Simulation summary

HSE06@PBE gives LaSi2NbO8 (space group I-4m2) (+1.6% (100) biaxial strain) a calculated lowest direct band-gap energy E_dir of 4.254 eV.
DFT-HSE06 predicts that wurtzite InP (space group P63mc) has a calculated lowest direct band-gap energy E_dir of 1.540 eV. In the lab, InP (P63mc) shows a band gap of 1.42 eV (nanostructure, 300 K, photoluminescence).
DFT-PBE gives CsLiCrO4 (space group F-43m) an effective mass of electrons of 3.52 m₀.
DFT-r2SCAN predicts that ordered W0.5Mo0.5O3 (space group Cmm2) ([001] axis strained by +3%, remaining dimensions unchanged) has an average nearest-neighbor distance of 1.773 Å, a shortest bond length from Mo to its first coordination sphere of 1.717 Å and a longest Mo–neighbour distance in the first coordination sphere of 1.800 Å.
rev-vdW-DF2 gives Pb2BiTaO6 (space group Pmm2) an effective mass of electrons of 0.54 m₀.
MACE-MPA-0 (machine-learned potential) gives InGaAl2O6 (space group R3) (-2.4% biaxial strain in the (10-10) plane) an atomic volume of 9.8 Å³/atom.
DFT-r2SCAN predicts that Zr3TiSi4 (space group Pm) has an enthalpy of formation of -0.91 eV/atom.
DFT-PBEsol gives cubic ZrN (pressure: 5 GPa) (remark: without LO-TO splitting) an ω_max(Γ) of 518 cm^-1.
DFT-PBE gives LiTlSn2As4 (space group I-4) (pressure: 3 GPa) an atomic volume of 26.8 Å³/atom.
DFT-PBEsol predicts that α-CsPbI3 has a calculated lowest direct band-gap energy E_dir of 1.202 eV.
SevenNet-l3i5 (machine-learned potential) gives ordered Hg0.5Zn0.5O (space group P3m1) an enthalpy of formation of -0.74 eV/atom.
LDA+U predicts that Hf2WTiO8 (space group Pm) has a magnetic moment per atom of 0.00 μB per atom.
mBJ predicts that spinel CoRh2O4 (+2% (001) biaxial strain, out-of-plane dimension fixed) has a calculated E_gap of 2.42 eV.
DFT-PBEsol predicts that Ti4Al2CN (space group P-3m1) (-2.4% (10-10) biaxial strain) has a lattice constant c of 13.23 Å, a mass per unit volume of 4.407 g/cm3, an average nearest-neighbor distance of 2.231 Å, a shortest bond length from C to its first coordination sphere of 2.059 Å, a longest C–neighbour distance in the first coordination sphere of 2.089 Å and a lattice strain Δd/d0 of the (10-10) planes of 1.270 %. In experiments on unstrained Ti2AlC0.5N0.5 (alloy, hexagonal, P63/mmc), the density is 4.2 g/cm³ (polycrystal, experimental density).
AM05 gives InGaAlAs3 (space group P3m1) an atomic volume of 24.9 Å³/atom.
rev-vdW-DF2 gives PbBr2 (space group Cmce) (+3% (001) biaxial strain) an E_strained − E_unstrained of 5.206 meV/atom and a half-trace of the in-plane stress tensor (compression negative) of 0.778 GPa.
DFT-PBEsol predicts that InGaAsSb (space group R3m) (+1% uniaxial strain along [0001]) has a calculated E_gap of 0.00 eV.
DFT-PBEsol predicts that Cu5AuSn2 (space group Amm2) (+1% (010) biaxial strain, out-of-plane dimension fixed) has a calculated E_gap of 0.00 eV.
DFT-r2SCAN gives NaLaZrTiO6 (space group P2/m) an atomic volume of 12.6 Å³/atom.
PET-OMAD-S (machine-learned potential) predicts that PtCoNi2Si4 (space group Pm) (-0.8% [010] uniaxial strain) has an E_strained − E_unstrained of 0.180 meV/atom and a uniaxial stress σ (positive in tension) of -0.557 GPa.
GFN1-xTB (tight binding) predicts that WS2 (space group P63/mmc) (+2.4% (0001) biaxial strain, out-of-plane dimension fixed) has a lowest q = 0 optical phonon frequency ν_opt (minus sign if imaginary) of 20.84 cm^-1.
HSE06@PBE predicts that a sheet of ordered BiBr0.5I0.5Cl2 (remark: doubtful) has an electron affinity (EA) of 3.94 eV.
DFT-PBEsol predicts that In2NAs (space group P3m1) (-0.5% biaxial strain in the (0001) plane) has a unit-cell edge length a of 3.846 Å, a lattice constant c of 6.602 Å, a mass per unit volume of 6.255 g/cm3, an average nearest-neighbor distance of 2.289 Å, a shortest bond length from In to its first coordination sphere of 2.163 Å and a longest In–neighbour distance in the first coordination sphere of 2.287 Å.
PET-MAD-S 1.6 (machine-learned potential) gives Co3S4 (space group Fd-3m) (-2% (001) biaxial strain) an E_strained − E_unstrained of 9.440 meV/atom and a half-trace of the in-plane stress tensor (compression negative) of -5.565 GPa.